Compound & Space group & Case & Functional & Remark & Result & expt. \\
\hline
trigonal MoSSe & P-3m1 & -1.5% (0001) biaxial strain & PBE+D3(BJ) & - & calculated smallest direct gap 1.752 eV & - \\
cubic CdZnIn$_{4}$O$_{8}$ & F-43m & - & PBE & doubtful & hole mass (harmonic mean over directions) 3.757 m_e & - \\
monoclinic ordered Sc$_{0.8}$In$_{0.2}$N & C2/m & - & PBEsol & - & hole mass (harmonic mean over directions) 0.520 m_e & - \\
double perovskite LiSr2ReO6 & Fm-3m & +2% uniaxial strain along [111] & r2SCAN+SOC & - & mean electron effective mass 1.03 electron masses & - \\
hexagonal SnO$_{2}$ (stannic oxide) & P6$_{3}$/mmc & - & PW91 & - & volume 30.6 Å³ per atom & SnO2 (P42/mnm): volume 11.91 Å³/atom (diffraction) \\
orthorhombic BaPbTi$_{2}$O$_{6}$ & Pmm2 & - & PBEsol & - & calculated smallest direct gap 2.583 eV & - \\
trigonal B$_{2}$NP & P3m1 & - & GFN1-xTB (tight binding) & without LO-TO splitting & highest zone-center phonon frequency 938 cm⁻¹ & - \\
Zr3N2O3 & Cmcm & +1.2% biaxial strain in the (001) plane & PBE & - & volume 14.8 Å³ per atom & - \\
YAlO3 & R-3c & at 2 GPa & PBEsol & - & lattice constant a 5.241 Å; lattice constant c 12.55 Å; density 5.469 g/cm³; mean distance to the nearest neighbour 1.950 Å; shortest distance from Al to another atom 1.881 Å & YAlO3 (Pnma) at ambient pressure: density 5.37 g/cm³ (298 K, Ce-activated) \\
monoclinic TaNbW$_{2}$Se$_{8}$ & Pm & - & r2SCAN & - & mean distance from the Se site to its 3 nearest neighbours 2.549 Å & - \\
tetragonal NiCuAl & I4mm & +2% (100) biaxial strain & PET-OMat-S (machine-learned potential) & - & energy relative to the unstrained cell 1.742 meV/atom; mean in-plane stress, positive in tension 1.393 GPa & - \\
Li2MgSb & P63/mmc & - & HSE06 & - & calculated band gap 0.00 eV & - \\
Sb2Te3 & - & sheet, +1.5% biaxial strain in its plane & LDA & - & ionization potential 5.25 eV & - \\
orthorhombic HgAlZr$_{2}$O$_{6}$ & Pmm2 & P = 5 GPa & PBEsol & - & lattice constant a 3.666 Å; lattice constant b 8.923 Å; lattice constant c 4.051 Å; density 6.342 g/cm³; mean distance to the nearest neighbour 1.992 Å; mean distance from the Hg site to its 8 nearest neighbours 2.679 Å & - \\
GaSn & P63/mmc & - & PBE & - & density 6.254 g/cm³; mean distance to the nearest neighbour 2.948 Å; lattice constant a 4.411 Å; lattice constant c 5.938 Å; mean distance from the Ga site to its 8 nearest neighbours 2.953 Å & - \\
V3MoO6 & R3 & +2.4% uniaxial strain along [0001] & PBE & doubtful & lattice constant a 4.804 Å; lattice constant c 15.21 Å; density 5.651 g/cm³; mean distance to the nearest neighbour 1.981 Å; shortest distance from Mo to its first shell of neighbours 2.064 Å; longest distance from Mo to its first shell of neighbours 2.115 Å & - \\
rhombohedral ordered In$_{0.5}$Al$_{1.5}$O$_{3}$ & R3 & +2.4% (0001) biaxial strain & PBE & doubtful & hole mass (harmonic mean over directions) 1.786 m_e & - \\
Al4TeSSe2 & - & sheet & r2SCAN & doubtful & ionization potential 5.66 eV & - \\
rhombohedral LaYScAlO$_{6}$ & R3 & +2.4% (10-10) biaxial strain & PBE & - & volume 12.4 Å³ per atom & - \\
alpha-aluminum & - & - & r2SCAN & - & elastic constant C44 50.54 GPa & C44 28.2 GPa (fcc, 298 K) \\
orthorhombic ZrHf$_{2}$MoSi$_{8}$ & C222 & keeping the ZrTi$_{2}$MoSi$_{8}$ lattice & PBE & - & density of states within about 0.4 eV of the Fermi level 0.281 states/eV per atom & - \\
monoclinic ordered Sc$_{0.25}$Ga$_{0.75}$N & Pm & - & PBEsol & - & volume 12.1 Å³ per atom & - \\
CuAu-ordered Ga$_{0.5}$Al$_{0.5}$N & - & -1% (110) biaxial strain & PBE & - & static dielectric constant 9.5 & - \\
tetragonal Ba$_{3}$HfO$_{5}$ & I4/mcm & - & PBE & - & mean electron effective mass 0.40 electron masses & - \\
orthorhombic FePtNi$_{6}$ & Pmm2 & -1% (001) biaxial strain & PBEsol & - & net magnetic moment 0.89 μB per atom & - \\
rhombohedral ZrGeN$_{2}$ & R-3m & - & revPBE & without LO-TO splitting & highest zone-center phonon frequency 527 cm⁻¹ & - \\
cubic Ti (titanium) & Fm-3m & +3% (110) biaxial strain & PBEsol & - & calculated band gap 0.00 eV & unstrained Ti (hexagonal): band gap 0 eV (a metal, no gap) \\
orthorhombic MnFePtPd & Cmmm & keeping the MnFePtNi lattice & PBEsol & - & mean distance to the nearest neighbour 2.525 Å; mean distance from the Pd site to its 12 nearest neighbours 2.630 Å & - \\
antifluorite lithium telluride & Fm-3m & P = 2 GPa & PW91 & - & calculated band gap 2.42 eV & - \\
hexagonal ordered In$_{0.5}$Ga$_{0.5}$Se & P-6m2 & - & r2SCAN+D3(BJ) & - & volume 27.0 Å³ per atom & - \\
Ba3SrTa2O9 & P-3m1 & -4.5% biaxial strain in the (0001) plane & GLLB-SC & - & mean electron effective mass 0.73 electron masses & - \\
CrTe$_{2}$ (chromium ditelluride) & - & atomically thin sheet, uniaxial Δa/a$_{0}$ = +1.6% at fixed transverse dimensions, with a the shortest lattice vector & LDA & - & work function 5.36 eV & - \\